PET-OMat-S+D3(BJ) (machine-learned potential) gives Ba2SrBi2 (P-3m1) a formation enthalpy of -0.85 eV per atom.

HISS gives intermetallic Au3Al (Immm) a density of states N(E) averaged over approximately EF ± 0.2 eV of 0.191 states/eV per atom and an average electron speed at the Fermi level of 11.69 10⁵ m/s.

HSE06 hybrid DFT predicts that intermetallic Ti2Ta3 (R-3m) has a calculated bandgap of 0.00 eV.

As measured, unstrained LiNbO3 (R3c) has an optical gap of 3.91 eV (UV absorption edge at an absorption coefficient of 20 cm-1). DD-r2SCANH gives trigonal lithium metaniobate (+2.4% uniaxial deformation along [0001]) a calculated bandgap of 5.72 eV.

PET-OMAD-S (machine-learned potential) predicts that CaMg4Ge3 (calcium magnesium germanide) (P4/mmm) has a K0 of 49 GPa.

HSE06 hybrid DFT predicts that ScAgCr2O8 (I-4m2) (at 7.5 GPa) has a volume change of -6.227 %.

DFT (PBEsol) predicts that ordered Mg0.25Cd0.25Zn0.5Te (Amm2) has a S-wave velocity of the polycrystalline material of 1.804 km s⁻¹ and a ΘD (elastic) of 192.2 K.

HSE06 hybrid DFT predicts that Zr2As (zirconium arsenide) (I4/mmm) (at 4 GPa) has a density of states N(E) averaged over approximately EF ± 0.2 eV of 0.477 states/eV per atom.

r2SCAN+SOC predicts that Cu2HgSnS2TeSe (Cm) (remark: doubtful: it includes the strain energy of another functional's geometry) has a formation enthalpy of -0.31 eV per atom.

DFT (PBEsol) predicts that CuZr2N (copper zirconium nitride) (R-3m) has a density of states N(E) averaged over approximately EF ± 0.2 eV of 0.383 states/eV per atom, an average electron speed at the Fermi level of 3.875 10⁵ m/s, an isotropic shear modulus μ (Hill approximation) of 86.64 GPa, an aggregate Young's modulus Y (VRH) of 219.4 GPa, a C11 of 305.9 GPa and a C12 of 92.53 GPa.

Measurements on unstrained Al2S3 (α, P61) find a band gap of 4.1 eV (300 K). HSE06 hybrid DFT predicts that Al2S3 (Imm2) (on the lattice of Al2Se3) has a calculated bandgap of 3.25 eV.

HSE06 hybrid DFT predicts that Ag2LiInBr2Cl4 (P1) has a calculated bandgap of 3.00 eV.